Computed values

| Formula | Symmetry | Case | experiment | Functional | Remark | Result |
|---|---|---|---|---|---|---|
| rock-salt magnesium sulphide | - | - | volume 17.61 Å³/atom (diffraction) | PBE | - | cell volume per atom 17.8 A^3/atom |
| chalcopyrite copper aluminium diselenide | - | - | band gap 2.65 eV (chalcopyrite, 110 K, direct) | HSE03 | - | computed bandgap 2.06 eV |
| Ag1 In1 S1 Te1 | R3m, #160 | (112̄0) surface, 4.0 Å film | - | PBE+D3(BJ) | - | electron affinity 3.30 eV |
| germanium (Ge) | - | (111) surface, 19.7 Å film, hydrogen-capped | - | PBEsol | - | surface energy referenced to the bulk and molecular H₂ 0.314 J m-2 |
| Fe1 Ni2 Pt1 | Pmmm, #47 | - | - | LDA | - | formation energy from the elements -0.06 eV per atom |
| Mo1 Si2 Ti1 | - | (100)-oriented film, about 8 Å thick (on the ordered crystal's own axes), with Hf for the outermost Ti | - | rev-vdW-DF2 | - | work function 4.23 eV |
| Ca1 Cd2 P2 | P3̄m1, #164 | - | - | PBE+D3(BJ) | - | formation energy from the elements -0.59 eV per atom |
| fluorite-type Al₂Cu | - | neutral copper vacancy defect (Vac_{Cu}), 24-atom cell | - | r2SCAN | - | average displacement of first-nearest-neighbor atoms away from the defect site -0.014 Å; maximum host-atom displacement 0.014 Å |
| Au3 Cu1 Sn4 | C2/m, #12 | - | - | PET-OMAD-S (machine-learned potential) | - | G_H 25.24 GPa; VRH Young's modulus 68.90 GPa; ν_H 0.365; longitudinal sound velocity v_l (polycrystalline) 3.294 km/s; S-wave velocity of the polycrystalline material 1.519 km/s; Debye temperature derived from elastic moduli 183.4 K |
| Zr4CN3 | C2/m | (010) surface, 4.9 Å film | - | r2SCAN | - | DOS near E_F (about ±0.2 eV) 0.429 states/eV per atom |
| Rh1 Ru11 | Amm2, #38 | neutral hydrogen interstitial defect (Hᵢ), 36-atom cell | - | r2SCAN | - | DOS near E_F (about ±0.4 eV) 0.767 states/eV per atom |
| Na1 Sn2 | C2/m, #12 | germanium substitutional on tin (Ge_{Sn}) (site 2 of 5), 1 in 16 | - | PBEsol | - | ΔE_sub 0.22 eV |
| L12 LaPd3 | Pm-3m | neutral La vacancy, 32-atom cell | - | WC | doubtful | DOS near E_F (about ±0.4 eV) 0.446 states/eV per atom |
| BiSbTe3 | C2/m | neutral Bi vacancy, 30-atom cell, from the pure elements | - | LDA | - | formation enthalpy 2.34 eV |
| Si4Ge3Sn | P1 | Ga substituting for Sn, 1 in 4 | - | MACE-MPA-0 (machine-learned potential) | - | ΔE_sub -0.21 eV |
| Sb4SeS3I4 | Pm | - | - | PBE+D3(BJ) | - | average electron effective mass 0.33 m0 |